compound; space group; case; theory; calculated energy band gap [eV]; experimental value
AlIn6GaN8; P3m1, No. 156; on the lattice of ScIn6GaN8; HSE06; 1.00; -
KNa4CuO2Se; P4/mmm; -; GW (G0W0@r2SCAN); 3.15; -
LaNbO4; Cmc21, No. 36; -; r2SCAN+D3(BJ); 3.43; LaNbO4 (C2/c): optical gap = 4.35 eV (from a fit that allows for excitons, at an unstated temperature, by diffuse reflectance, on a powder)
hexagonal CrSi2; -; -; DD-r2SCANH; 0.81; band gap = 0.35 eV (C40 hexagonal, indirect)
Heusler Co2MnGa; -; +1.6% uniaxial strain along [110]; LDA+SOC; 0.00; unstrained Co2MnGa (L2_1 full Heusler, Fm-3m): band gap = 0 eV (metallic, no gap)
LiNaAlGaS4; I-4, No. 82; -; evGW@r2SCAN; 5.79; -
In5P4Sb; I-4, No. 82; -; HSE06; 1.07; -
Sn3PO4F3; P1, No. 1; on the lattice of Ge3PO4F3; HSE06; 4.55; unstrained Sn3PO4F3 (R3): band gap = 4.31 eV (powder, 295 K, diffuse reflectance)